Q: What does MS-B86bl give for Ta7V (R-3m)?
A: The volume is 17.3 Å³/atom.

Q: What does PBEsol+D3 give for CO₂ (carbon dioxide) (P4₂/mnm, #136)?
A: The volume is 14.0 Å³/atom.
When CO2 (Pa-3) is measured, the volume is 14.82 Å³/atom (150 K, diffraction).

Q: What does hybrid DFT (HSE06) give for Pt8SeS7 (P1) (+1.6% uniaxial strain along [010])?
A: The volume is 17.4 Å³/atom.

Task: estimate the PET-OMat-S (machine-learned potential) result for TaSnO₃ (C2, #5) ((100) biaxial strain, ε = +1.6%).
Answer: volume 17.7 Å³/atom
Experiment gives unstrained TaSnO3 (Pm-3m) a volume of 11.68 Å³/atom (diffraction).

Q: What does DFT-PBEsol give for Cr₂N (dichromium nitride) (I4₁/amd, #141)?
A: The volume is 9.3 Å³/atom.
Experiment gives Cr2N (P-31m) a volume of 9.97 Å³/atom (diffraction).

Q: What does DFT (LDA) give for Co₇Mn (Fm3̄m, #225) (remark: doubtful)?
A: The volume is 9.8 Å³/atom.

Task: estimate the MACE-MPA-0 (machine-learned potential) result for moganite (silica) ((010) biaxial strain, ε = -0.8%).
Answer: volume 13.5 Å³/atom
Experiment gives unstrained SiO2 (C2/c) a volume of 12.67 Å³/atom (298 K, diffraction).

Q: What does PET-OMAD-S+D3(BJ) (machine-learned potential) give for TeSe3O8 (Pm) (-1% uniaxial strain along [010])?
A: The volume is 13.7 Å³/atom.

Q: What does PET-OMat-S (machine-learned potential) give for Al₃Cu₃Ni (R3m, #160)?
A: The volume is 13.0 Å³/atom.

Q: What does MACE-MPA-0 (machine-learned potential) give for pyrochlore yttrium ruthenate ((001) biaxial strain, ε = -1%)?
A: The volume is 12.1 Å³/atom.

Q: What does vdW-DF2 give for IrLi₂AgH₆ (P3̄m1, #164)?
A: The volume is 11.7 Å³/atom.

Q: What does PET-OMat-S (machine-learned potential) give for SrO₂ (strontium peroxide) (Pnma, #62) ((010) biaxial strain, ε = +1.5%)?
A: The volume is 18.2 Å³/atom.
As measured, unstrained SrO2 (I4/mmm) has a volume of 13.76 Å³/atom (diffraction).

Q: What does DFT (r2SCAN) give for In₂AgNi₂Pd₃ (R3m, #160)?
A: The volume is 15.3 Å³/atom.

Q: What does DFT (r2SCAN) give for Y4Zn4AlPb (P4/m)?
A: The volume is 22.4 Å³/atom.

Q: What does PET-MAD-S 1.6 (machine-learned potential) give for WGe2 (I4/mmm) (+3.6% biaxial strain in the (001) plane)?
A: The volume is 15.9 Å³/atom.

Q: What does PET-OMAD-S+D3(BJ) (machine-learned potential) give for C₅H₄N₂O₂ (P2₁/m, #11) (uniaxial strain ε = -1% along [010])?
A: The volume is 9.3 Å³/atom.
Experimentally, unstrained C5H4N2O2 (P21/m) has a volume of 10.17 Å³/atom (293 K, diffraction).